Calculated properties

Formula & Symmetry & System & Theory & Remark & Result & measured \\
\hline
Nb$_{2}$CS$_{2}$ & - & substitutional Sb impurity at the S site in a sheet, 7.14% Sb substitution & DFT-LDA & doubtful & work function Φ 5.88 eV & - \\
niobium tetratelluride (NbTe$_{4}$) & P4/mcc & - & GGA-PBEsol & - & E$_{form}$ -0.35 eV atom⁻¹ & - \\
A15 Nb$_{3}$Pb & - & neutral Nb-on-Pb antisite, 32-atom cell, Pb-rich growth conditions & r2SCAN meta-GGA & doubtful: it includes the strain energy of another functional's geometry & formation enthalpy -0.67 eV & - \\
rock-salt YN & Fm-3m & (110) surface, 6.9 Å film & GGA-PBE & - & E$_{vac}$ − E$_{VBM}$ 2.85 eV & - \\
LaCo$_{3}$Ni$_{2}$ & Cmmm & - & r2SCAN meta-GGA & - & magnetic moment per atom 0.85 μ_B/atom & - \\
wurtzite indium nitride (10$\bar{1}$0) surface & - & 9.2 Å thick layer & CHGNet 0.3.0 (machine-learned potential) & - & specific surface energy 0.65 J/m² & - \\
Mg$_{2}$AsI (11$\bar{2}$0) surface & R3m & 8.8 Å thick layer & HSE06@PBE & - & E$_{vac}$ − E$_{VBM}$ 5.57 eV & - \\
Al3P2As & I-4m2 & (100) surface, 7.9 Å film & vdW-DF-C09 & - & E$_{vac}$ − E$_{VBM}$ 5.52 eV & - \\
gallium niobate (GaNbO$_{4}$) & Cmmm & (0 1 0) slab, 13.4 Å thick layer & MACE-MPA-0 (machine-learned potential) & - & specific surface energy 0.27 J/m² & - \\
orthorhombic iron diselenide (1 0 0) surface & - & 7.1 Å thick layer & SCAN & doubtful: it includes the strain energy of another functional's geometry & specific surface energy 1.81 J/m² & - \\
CuZnSe$_{2}$ (11$\bar{2}$0) surface & R3m & 7.9 Å thick layer & r2SCAN+D3(BJ) & doubtful: it includes the strain energy of another functional's geometry & specific surface energy 0.61 J/m² & - \\
Al4TeSSe2 & P3m1 & - & DFT-LDA & - & K$_{0}$ 31 GPa & - \\
In$_{2}$GaAs$_{2}$Sb & P3m1 & - & DFT-LDA & doubtful: it includes the strain energy of another functional's geometry & E$_{form}$ -0.14 eV atom⁻¹ & - \\
Ge3Si3N8 & Pm & - & vdW-DF-C09 & - & calculated energy band gap 3.08 eV & - \\
PdHfO$_{3}$ (11$\bar{2}$0) surface & R$\bar{3}$ & 11.0 Å thick layer & GGA-PBEsol & doubtful: the cells may differ in a second way, such as a distortion that only some of them made, so their differences needn't come from the stated change & E$_{vac}$ − E$_{VBM}$ 5.86 eV & - \\
GeSiO$_{4}$ & P2$_{1}$ & neutral native O interstitial, 24 atoms per supercell & GGA-PBEsol & - & greatest distance moved by any host atom 0.710 Å & - \\
zinc-blende gallium phosphide (1 1 0) surface & F$\bar{4}$3m & 15.4 Å thick layer & PBE+D3 & doubtful: it includes the strain energy of another functional's geometry & specific surface energy 0.97 J/m² & surface energy = 1.5 J/m² (single crystal, (110) face, indentation bend fracture) \\
zinc-blende cadmium oxide (1 1 0) surface & - & 3.6 Å thick layer & PBE+D3 & - & specific surface energy 0.99 J/m² & CdO (Fm-3m): mean surface energy = 0.5 J/m² (rough surface enthalpy from heat of dissolution of powder, heat of solution calorimetry) \\
CuInSSe & R3m & substitutional Sn impurity at the In site, 1 out of 7 & DFT-LDA & doubtful: it includes the strain energy of another functional's geometry & ΔE$_{sub}$ 1.09 eV & - \\
BeTe & F-43m & (110) surface, 11.9 Å film & DFT-LDA & - & E$_{vac}$ − E$_{VBM}$ 5.49 eV & - \\
Sn2TeSSe2 & P2/m & sheet, 1 layer & r2SCAN+D3(BJ) & doubtful & work function Φ 5.10 eV & - \\
Li$_{2}$ICl & P4/mmm & - & GGA-PBE & - & ⟨ε$_{∞}$⟩ 3.493; long-wavelength refractive index n$_{∞}$ averaged over polarisation directions 1.869; n$_{e}$ − n$_{o}$ -0.040 & - \\
NbWSe$_{2}$Te$_{2}$ & P$\bar{6}$m2 & neutral Te-on-Se antisite, 24-site supercell, all Δμ = 0 relative to the elemental phases & vdW-DF-cx & doubtful: it includes the strain energy of another functional's geometry & formation enthalpy 0.56 eV & - \\
Sb$_{2}$O$_{2}$BrI & P4mm & ultrathin sheet, number of layers: 1 & PBE+D3(BJ) & - & calculated direct band gap 1.912 eV & - \\
W$_{12}$TaMo & P$\bar{1}$ & - & GGA-PBEsol & - & E$_{form}$ -0.04 eV atom⁻¹ & - \\
Al$_{6}$As$_{5}$P & Cm & - & MS2 & doubtful: it includes the strain energy of another functional's geometry & E$_{form}$ -0.62 eV atom⁻¹ & - \\
YAl2N3 & P-3m1 & (10-10) surface, 13.4 Å film & r2SCAN meta-GGA & - & CBM depth below vacuum 1.69 eV & - \\
PbCdTe2 & R-3m & neutral Te-on-Pb antisite, 28-atom cell, from the pure elements & GGA-PBE & doubtful: it includes the strain energy of another functional's geometry & formation enthalpy 1.41 eV & - \\
SiO2 & Pna21 & (100) surface, 10.2 Å film & GGA-PBEsol & - & E$_{vac}$ − E$_{VBM}$ 6.92 eV & SiO2 (amorphous): ionisation energy = 9.4 eV \\
rock-salt rubidium fluoride & Fm$\bar{3}$m & - & GGA-PBE & - & volume per atom 23.7 Å3/atom & volume = 22.43 Å³/atom (diffraction) \\
LiAlSiGeO$_{6}$ & C2 & - & PBE+D3(BJ) & doubtful: it includes the strain energy of another functional's geometry & E$_{form}$ -2.44 eV atom⁻¹ & - \\
W$_{2}$Co$_{2}$BP (0 1 0) surface & Pmn2$_{1}$ & 5.8 Å thick layer & GGA-PBEsol & - & specific surface energy 3.03 J/m² & - \\